Computed values

r2SCAN, at 300 K with vibrations predicts that cubic PbMg<sub>7</sub>Sc<sub>16</sub>O<sub>32</sub> (P-43m, cubic) has an equilibrium volume at room temperature (r2SCAN + phonons) of 12.37 Å3/atom.
r2SCAN+rVV10, at 300 K with vibrations predicts that cubic Laves phase LaAl2 (Fd-3m) has an equilibrium volume at room temperature (r2SCAN + phonons) of 22.49 Å3/atom.
r2SCAN, at 300 K with vibrations predicts that epsilon1-Cu3Ge (Pmmn) has an equilibrium volume at room temperature (r2SCAN + phonons) of 12.60 Å3/atom.
r2SCAN, at 300 K with vibrations predicts that lakargiite (CaZrO<sub>3</sub>) has an equilibrium volume at room temperature (r2SCAN + phonons) of 13.04 Å3/atom. As measured, it has a volume of 12.87 Å³/atom (diffraction).
r2SCAN, at 300 K with vibrations gives Ga3AlN4 (Pm) an equilibrium volume at room temperature (r2SCAN + phonons) of 11.22 Å3/atom.
r2SCAN, at 300 K with vibrations gives orthorhombic Ca<sub>2</sub>Rh<sub>3</sub>As<sub>3</sub> (Immm, orthorhombic) an equilibrium volume at room temperature (r2SCAN + phonons) of 18.98 Å3/atom.
r2SCAN, at 300 K with vibrations predicts that Heusler Ru<sub>2</sub>MnSi has an equilibrium volume at room temperature (r2SCAN + phonons) of 12.83 Å3/atom.
r2SCAN, at 300 K with vibrations gives orthorhombic InVO<sub>4</sub> an equilibrium volume at room temperature (r2SCAN + phonons) of 13.67 Å3/atom. Experiment gives it a volume of 13.53 Å³/atom (diffraction).
r2SCAN, at 300 K with vibrations predicts that trigonal BaCa<sub>2</sub>O<sub>3</sub> (P-3m1, trigonal) has an equilibrium volume at room temperature (r2SCAN + phonons) of 16.30 Å3/atom.
r2SCAN, at 300 K with vibrations gives hexagonal Ti<sub>4</sub>SiN<sub>3</sub> (P6<sub>3</sub>/mmc, hexagonal) an equilibrium volume at room temperature (r2SCAN + phonons) of 11.01 Å3/atom.
r2SCAN, at 300 K with vibrations gives ZrPtSi (Pnma) an equilibrium volume at room temperature (r2SCAN + phonons) of 16.49 Å3/atom. In the lab, it shows a volume of 16.17 Å³/atom (295 K, diffraction).
r2SCAN, at 300 K with vibrations gives TiNiAs2 (Pnma) an equilibrium volume at room temperature (r2SCAN + phonons) of 15.25 Å3/atom.